{"compound": "Sc3InB", "space_group": "Pm-3m", "system": "keeping the Sc3InN lattice", "method": "DFT (r2SCAN)", "remark": "without LO-TO splitting", "highest Γ-point phonon frequency [1/cm]": 532}
{"compound": "NbP", "space_group": "I41md", "system": "at p = 3 GPa", "method": "PET-OMAD-S (machine-learned potential)", "remark": "without LO-TO splitting", "highest Γ-point phonon frequency [1/cm]": 386, "experiment": "NbP (non-centrosymmetric body-centred tetragonal (NbAs type), I41md) at ambient pressure: highest zone-centre phonon = 389.2 cm⁻¹ (single crystal, 300 K, polarized micro-Raman)"}
{"compound": "RuCu", "space_group": "P-6m2", "method": "DFT (r2SCAN)", "remark": "without LO-TO splitting", "highest Γ-point phonon frequency [1/cm]": 256}
{"compound": "3R-CuAlO2", "system": "biaxial ε∥ = -1%, (0001) plane", "method": "DFT-PBEsol", "remark": "without LO-TO splitting", "highest Γ-point phonon frequency [1/cm]": 760, "experiment": "unstrained CuAlO2 (rhombohedral delafossite, R-3m): highest zone-centre phonon = 767.2 cm⁻¹ (Raman spectroscopy)"}
{"compound": "VTaNbC3", "space_group": "I4mm", "method": "MACE-MPA-0 (machine-learned potential)", "remark": "without LO-TO splitting", "highest Γ-point phonon frequency [1/cm]": 706}
{"compound": "2H-SiC", "space_group": "P63mc", "method": "EDIP (force field)", "remark": "without LO-TO splitting", "highest Γ-point phonon frequency [1/cm]": 1093, "experiment": "SiC (3-layer polytype, F-43m): highest zone-centre phonon = 795 cm⁻¹ (Raman)"}
{"compound": "TaPt2Ga", "space_group": "Fm-3m", "method": "DFT-PBEsol", "remark": "without LO-TO splitting", "highest Γ-point phonon frequency [1/cm]": 146}
{"compound": "KInSe2", "space_group": "I4/mcm", "system": "keeping the TlInSe2 lattice", "method": "DFT (LDA)", "remark": "without LO-TO splitting", "highest Γ-point phonon frequency [1/cm]": 238}
{"compound": "CdCl2", "space_group": "R-3m", "system": "ε_[11-20] = +1.6%, uniaxial", "method": "PBE+D3(BJ)", "remark": "without LO-TO splitting", "highest Γ-point phonon frequency [1/cm]": 223}
{"compound": "hawleyite (CdS)", "method": "DFT-PBEsol", "remark": "without LO-TO splitting", "highest Γ-point phonon frequency [1/cm]": 235, "experiment": "CdS (F-43m): highest zone-centre phonon = 246 cm⁻¹ (film, 4.1 nm, 100 K, in situ resonant Raman)"}
{"compound": "TaWGe4", "space_group": "P4/mmm", "method": "MACE-MPA-0 (machine-learned potential)", "remark": "without LO-TO splitting", "highest Γ-point phonon frequency [1/cm]": 251}
{"compound": "TaWMoC2", "space_group": "R3m", "method": "DFT (r2SCAN)", "remark": "without LO-TO splitting", "highest Γ-point phonon frequency [1/cm]": 646}
{"compound": "AlB2-type YB2", "method": "DFT-PBEsol", "remark": "without LO-TO splitting", "highest Γ-point phonon frequency [1/cm]": 624}
{"compound": "MoV2", "space_group": "Fd-3m", "method": "DFT (r2SCAN)", "remark": "without LO-TO splitting", "highest Γ-point phonon frequency [1/cm]": 444}
{"compound": "hexagonal close-packed Re", "system": "biaxial ε∥ = +2.4%, (0001) plane", "method": "DFT (r2SCAN)", "remark": "without LO-TO splitting", "highest Γ-point phonon frequency [1/cm]": 103}
{"compound": "Nb2Hf2C3", "space_group": "I4/mmm", "method": "SevenNet-0 (machine-learned potential)", "remark": "without LO-TO splitting", "highest Γ-point phonon frequency [1/cm]": 664}
{"compound": "MgZnSe2", "space_group": "P3m1", "method": "DFT-PBEsol", "remark": "without LO-TO splitting", "highest Γ-point phonon frequency [1/cm]": 292}
{"compound": "B2 AuZn", "space_group": "Pm-3m", "system": "-0.5% uniaxial strain along [111]", "method": "DFT-PBE", "remark": "without LO-TO splitting", "highest Γ-point phonon frequency [1/cm]": 155}
{"compound": "zircon-type YAsO4", "space_group": "I41/amd", "method": "DFT-PBE", "remark": "without LO-TO splitting", "highest Γ-point phonon frequency [1/cm]": 836, "experiment": "highest zone-centre phonon = 888 cm⁻¹ (powder, Raman)"}
{"compound": "Al3PSb2", "space_group": "I-4m2", "system": "applied [001]–[100] shear of +2.25%", "method": "DFT-PBEsol", "remark": "without LO-TO splitting", "highest Γ-point phonon frequency [1/cm]": 380}
{"compound": "hexagonal Na3P", "method": "DFT-PBEsol", "remark": "without LO-TO splitting", "highest Γ-point phonon frequency [1/cm]": 234}
{"compound": "diamond (C)", "system": "at p = 3 GPa", "method": "DFT-PBEsol", "remark": "without LO-TO splitting", "highest Γ-point phonon frequency [1/cm]": 1315, "experiment": "C (diamond, Fd-3m) at ambient pressure: highest zone-centre phonon = 1332 cm⁻¹ (single crystal, Raman)"}
{"compound": "HgBeS2", "space_group": "R3m", "method": "DFT (LDA)", "remark": "without LO-TO splitting", "highest Γ-point phonon frequency [1/cm]": 602}
{"compound": "defect chalcopyrite ZnGa2S4", "space_group": "I-4", "method": "PET-OMAD-S (machine-learned potential)", "remark": "without LO-TO splitting", "highest Γ-point phonon frequency [1/cm]": 359}